DFT results

DFT-HSE06 predicts that In3MgBa2 (Cm) (pressure: 1.5 GPa) has a volume of 31.7 Å³/atom. r2SCAN-L gives Al2CuBa (R-3m) a volume of 24.6 Å³/atom. DFT-r2SCAN predicts that GaY2Sb4 (P-4m2) has a volume of 27.3 Å³/atom. DFT (LDA) predicts that Sn2SSe2Te (P3m1) has a volume of 24.8 Å³/atom. DFT-PBEsol gives IGZO (InGaZnO4) (R3m) (-2% strain applied along the [0001] axis) a volume of 11.6 Å³/atom. r2SCAN+D3(BJ) predicts that Ag2HgSnS2Te2 (C2) has a volume of 28.2 Å³/atom. DFT-PBEsol predicts that Ba2Y2AgAuSe2Te4 (Amm2) has a volume of 28.8 Å³/atom. As measured, unstrained MoMgN2 (P63/mmc) has a volume of 9.68 Å³/atom (298 K, diffraction). optB88-vdW gives rocksaline MoMgN2 (biaxial ε∥ = +2%, (0001) plane) a volume of 10.3 Å³/atom.